crystal & symmetry & case & theory & remark & result & experiment \\
\hline
L10 FePt & P4/mmm & under an applied pressure of 3 GPa & LDA & - & net magnetic moment μ 1.5 μB per atom & FePt (P4/mmm) at ambient pressure: net moment 1.7 μB/atom \\
Sn2 Ti1 & I4/mmm & - & GGA-PBEsol & - & formation energy per atom -0.2 eV per atom & - \\
ordered VW0.5Mo0.5 & Fm-3m & under an applied pressure of 3 GPa & r²SCAN & - & density of states within about 0.2 eV of the Fermi energy 0.748 states/eV per atom; average Fermi velocity 6.058 10⁵ m/s & - \\
ordered Ga0.5Al1.5NAs & P3m1 & - & PET-OMAD-S (machine-learned potential) & without LO-TO splitting & highest phonon wavenumber at q = 0 (without LO–TO splitting) 650 cm^-1 & - \\
Ag2 Rh1 & I4/mmm & - & HSE & - & volume 16 Å³ per atom & - \\
ordered Ga0.75Al0.25As & P3m1 & - & PET-OMAD-S (machine-learned potential) & - & lattice thermal conductivity at room temperature, averaged over x, y and z 25.25 W m-1 K-1; lattice thermal conductivity perpendicular to the c axis at room temperature 27.68 W m-1 K-1; c-axis phonon thermal conductivity κ_ph at room temperature 20.39 W m-1 K-1; average κ_L at room temperature (isotopically pure) 25.56 W m-1 K-1 & - \\
PdAuSn4 & P4/mmm & - & r2SCAN+SOC & - & density of states within about 0.2 eV of the Fermi energy 0.407 states/eV per atom & - \\
I3 Li2 Tl1 & P-4m2 & under an applied pressure of 4 GPa & HSE & - & volume 29 Å³ per atom & - \\
S6 Sb1 Sc1 Zn2 & R3 & - & r²SCAN & - & theoretical density 4.060 g cm⁻³; average nearest-neighbor distance ⟨d_NN⟩ 2.440 angstrom; lattice parameter a 6.354 angstrom; c-axis lattice parameter 17.19 angstrom; average distance from S to its 3 nearest neighbors 2.508 angstrom & - \\
Cs2 F5 K1 O1 Zr1 & I4mm & - & GW (G₀W₀@HSE06) & - & computed lowest direct bandgap 8.047 eV & - \\
ordered In0.25Ga0.25Al0.5Sb & Cm & - & HSE & without LO-TO splitting & highest phonon wavenumber at q = 0 (without LO–TO splitting) 317 cm^-1 & - \\
Rh1 V1 Zn1 & P4/nmm & (001)-plane biaxial strain: -3% & HSE & - & computed E_g 0.0 eV & - \\
Al1 Te1 & Fm-3m & lattice parameters set to GaTe values & HSE & - & computed E_g 0.0 eV & - \\
CdHgS2 & P3m1 & 3 + 3 superlattice & r²SCAN & - & lattice thermal conductivity at room temperature, averaged over x, y and z 1.511 W m-1 K-1; lattice thermal conductivity perpendicular to the c axis at room temperature 1.805 W m-1 K-1; average κ_L at room temperature (isotopically pure) 1.535 W m-1 K-1 & - \\
ordered In0.5Al0.5Zr3 & P4/mmm & - & BEEF-vdW & - & density of states within about 0.2 eV of the Fermi energy 0.836 states/eV per atom & - \\
Se2 Si1 & I-42d & - & GGA-PBEsol & - & maximum zone-centre vibrational frequency of the computational cell 442.9 cm^-1 & - \\